DFT results

PET-MAD-S 1.6 (machine-learned potential) predicts that In$_{2}$Ga$_{2}$AlAs$_{5}$ (R3m) has an elastic constant C$_{44}$ of 29.84 GPa. GGA-PBEsol gives hexagonal diamond Si (P63/mmc) (-1.5% biaxial strain in the (0001) plane) a calculated VBM–CBM gap of 0.29 eV. Experiment gives unstrained Si (4-layer polytype, P63/mmc) a band gap of 1.2 eV (optical transmission). PET-OMat-S (machine-learned potential) predicts that Sc$_{2}$PdO$_{3}$S (P-6m2) (remark: doubtful: it relaxed to a cell whose proportions differ from the given one's by over 8%) has a lowest ω$_{opt}$(Γ) (< 0 if imaginary) of -60.80 cm^-1. r²SCAN gives CaPd$_{2}$Ge$_{2}$ (I4/mmm) (remark: doubtful: it includes the strain energy of another functional's geometry) a formation energy from the elements of -0.73 eV per atom. GGA-PBE gives zinc-blende ZnS (F-43m) (+2% biaxial strain in the (111) plane, other dimensions held) a lowest ω$_{opt}$(Γ) (< 0 if imaginary) of 237.7 cm^-1, an ε$_{∞}$ (isotropic average) of 5.973 and a mean long-wavelength refractive index of 2.444. When unstrained ZnS (cubic, F-43m) is measured, the electronic permittivity is 5.1 (298 K). When unstrained ZnS (sphalerite, F-43m) is measured, the refractive index is 2.37 (at 589 nm). GGA-PBE predicts that ordered Hg$_{0.5}$Zn$_{0.5}$Te (P-4m2) ([001] axis strained by -4.5%, remaining dimensions unchanged) has a lowest ω$_{opt}$(Γ) (< 0 if imaginary) of 26.91 cm^-1. PET-MAD-S 1.6+D3(BJ) (machine-learned potential) predicts that InSbSe$_{2}$Te (R3m) has a formation energy from the elements of -0.45 eV per atom. revPBE predicts that Al2PAs (R3m) (+1% biaxial strain in the (0001) plane) has a calculated VBM–CBM gap of 1.51 eV.